DFT results

DFT-PBEsol gives the (001) facet of CoPt (Pmma) (18.2 Å thin film) an average nearest-neighbor distance of 2.573 Å, a distance between the top and bottom atomic planes of the slab of 16.44 Å and a smallest interatomic separation of 2.523 Å.

DFT (LDA) gives Ge4SSeTe2 (Pm) a mean atomic volume of 23.1 Å^3/atom.

DFT-PBEsol predicts that the (110) surface of L10 NiFe (P4/mmm) (7.0 Å film) has an average nearest-neighbor distance of 2.435 Å, a distance between the top and bottom atomic planes of the slab of 5.240 Å and a smallest interatomic separation of 2.425 Å.

CHGNet 0.3.0 (machine-learned potential) predicts that the (101) facet of CuAu-type NiPt (17.4 Å thin film) has an E_surf of 1.24 J/m².

DFT (LDA) predicts that the (11-20) facet of CdMnSSe (R3m) (3.8 Å thin film) (remark: not the ground state; doubtful: it includes the strain energy of another functional's geometry) has an E_surf of 0.47 J/m².

DFT (LDA) predicts that BiBr3 (bismuth(III) bromide) (C2/m) has a formation energy from the elements of -1.11 eV atom⁻¹. Experimentally, BiBr3 (P21/c) has a formation enthalpy of -276 kJ/mol (at 298 K).

DFT-HSE06 predicts that N substituting for C (site 2 of 3) in 6H-SiC (P63mc) (4.17% N) has a calculated widest band gap in the vicinity of the Fermi level of 2.115 eV and a calculated ε(lowest unoccupied) − ε(highest occupied) of 0.000 eV. Measurements on undoped SiC (6H, P63mc) find a band gap of 3.0 eV (indirect).

LDA (VWN) gives CdI2-type hafnium(IV) selenide a calculated Eg^dir of 1.254 eV. In experiments on it, the smallest direct gap is 2.02 eV (1T, reflectivity).